{"compound": "Ti2AlC MAX phase", "space_group": "P63/mmc, No. 194", "system": "Mn_Al defect, 25% Mn doping", "method": "HISS", "DOS near E_F (about ±0.4 eV) [states/eV per atom]": 0.299, "spin polarisation in the vicinity of the Fermi level [%]": 9.37, "total magnetization of the cell [μB]": 3.411, "largest single-site spin moment (m_max) [μB]": 4.343}
{"compound": "rhombohedral antimony", "space_group": "R-3m, No. 166", "system": "Hf_Sb defect, 1/54 substitution", "method": "PBEsol", "remark": "doubtful", "DOS near E_F (about ±0.4 eV) [states/eV per atom]": 0.312}
{"compound": "4H-elemental silver", "system": "Cu_Ag defect (site 2 of 2), 1/36 substitution", "method": "r²SCAN+SOC", "DOS near E_F (about ±0.4 eV) [states/eV per atom]": 0.266}
{"compound": "ZrMoSeTe3", "space_group": "P3m1", "system": "Sb substituting for Te (site 3 of 3), 1 in 12", "method": "r²SCAN+SOC", "DOS near E_F (about ±0.4 eV) [states/eV per atom]": 0.417}
{"compound": "ordered MgGa4.5Al0.5", "space_group": "P4/mmm, No. 123", "method": "LDA", "DOS near E_F (about ±0.4 eV) [states/eV per atom]": 0.370}
{"compound": "GeSi7C7Sn", "space_group": "P3m1, No. 156", "system": "Al_Si defect (site 4 of 7), 1/21 substitution", "method": "r²SCAN-L", "DOS near E_F (about ±0.4 eV) [states/eV per atom]": 0.070}
{"compound": "Ta2Mo5C3N4", "space_group": "P-6m2, No. 187", "system": "B_C defect (next to 3 Mo and 3 Ta), 16.7% B doping", "method": "optB88-vdW", "DOS near E_F (about ±0.4 eV) [states/eV per atom]": 0.465}
{"compound": "L10 CoPt", "method": "WC", "DOS near E_F (about ±0.4 eV) [states/eV per atom]": 1.179, "spin polarisation in the vicinity of the Fermi level [%]": -54.45, "largest single-site spin moment (m_max) [μB]": 1.833, "lab value": "ordered moment = 1.7 μB (for Co, on a powder)"}
{"compound": "Co3Cu5", "space_group": "R-3m, No. 166", "system": "Pd_Cu defect (next to 6 Co and 6 Cu), 5% Pd doping", "method": "PBEsol", "DOS near E_F (about ±0.4 eV) [states/eV per atom]": 0.849, "spin polarisation in the vicinity of the Fermi level [%]": -57.06, "total magnetization of the cell [μB]": 19.55, "largest single-site spin moment (m_max) [μB]": 1.688}
{"compound": "Ca2Ir2Al3", "space_group": "C2/m, No. 12", "system": "Ca_Al^{0} defect (next to 2 Al and 4 Ir), supercell of 28 atoms", "method": "HSE06", "DOS near E_F (about ±0.4 eV) [states/eV per atom]": 0.387}
{"compound": "ordered Hf0.2Ti0.8C", "space_group": "I4/mmm, No. 139", "method": "mTASK", "DOS near E_F (about ±0.4 eV) [states/eV per atom]": 0.115}
{"compound": "Ti2Ni2Ag", "space_group": "P4/mbm, No. 127", "system": "Ta_Ti defect, 1/12 substitution", "method": "LDA", "DOS near E_F (about ±0.4 eV) [states/eV per atom]": 0.900}